Simulation summary

## GeZrO3 (R3m)
DFT-HSE06 results
remark: doubtful: two programs disagree under PBEsol
volume: 14.3 Å³/atom

## Y3IrAl3SnGe (P-6), +1.5% uniaxial strain along [11-20]
DFT-PBEsol results
volume: 20.4 Å³/atom

## Lu4SbSe3 (I4/mmm)
r2SCAN+SOC results
volume: 23.6 Å³/atom

## Ti3MnFe2 (P4/mmm)
PET-OMat-S (machine-learned potential) results
volume: 13.0 Å³/atom

## Fe3Pt (P2/m)
AM05 results
volume: 12.4 Å³/atom
experimental value: Fe3Pt (Pm-3m): volume 14.49 Å³/atom (diffraction)

## YTi2N3 (I4/mmm)
PET-OMat-S (machine-learned potential) results
volume: 11.4 Å³/atom

## Fe4Pt5Ni (P4/mmm), at 6 GPa
EAM (force field) results
volume: 12.4 Å³/atom

## Bi2Se3 (R-3m), at 2 GPa
vdW-DF results
volume: 29.6 Å³/atom
experimental value: Bi2Se3 (R-3m) at ambient pressure: volume 28.38 Å³/atom (diffraction)

## Mg2PbCl6 (P-31m), (0001)-plane biaxial strain: +3%
DFT-r2SCAN results
volume: 25.7 Å³/atom

## PdPt2CoGe2 (P-6m2)
MACE-MPA-0 (machine-learned potential) results
volume: 14.5 Å³/atom

## NaAcPb2S4 (F222)
DFT-HSE06 results
volume: 26.7 Å³/atom

## Cd2Zn2Hg2S3Se3 (P1), P1 order with 75% unlike pairs
DFT-r2SCAN results
volume: 25.1 Å³/atom

## YPtAlGe (Cmcm), (001)-plane biaxial strain: -4.5%
BEEF-vdW results
volume: 18.7 Å³/atom

## MgMnRu4Ga2 (P4/mmm), under an applied pressure of 7.5 GPa
r2SCAN+rVV10 results
volume: 13.1 Å³/atom

## thiourea phase I (CH4N2S), under an applied pressure of 1 GPa
HSE06+D3 results
volume: 10.1 Å³/atom

## C6H9AlF3NO (P21/c)
SevenNet-l3i5+D3(BJ) (machine-learned potential) results
volume: 9.7 Å³/atom

## CdZn6Se7 (R3m)
DFT-PBEsol results
volume: 23.1 Å³/atom

## BeCd4S5 (I-4), (001)-plane biaxial strain: +0.75%
DFT-HSE06 results
volume: 22.8 Å³/atom

## Zr4Ru (R-3m)
SCAN results
volume: 20.3 Å³/atom

## ScGe2 (Cmcm)
DFT-r2SCAN results
volume: 18.4 Å³/atom

## MnFeGe (Pmmn)
DFT-r2SCAN results
volume: 13.4 Å³/atom

## InGa5Te3Se3 (Cm), at 1 GPa
PET-OMat-S+D3(BJ) (machine-learned potential) results
volume: 26.8 Å³/atom

## La4O3 (I4/mmm)
DFT-PBEsol results
volume: 19.1 Å³/atom

## WSnS2Se2 (R3m), under an applied pressure of 1.5 GPa
r2SCAN+D3(BJ) results
volume: 20.8 Å³/atom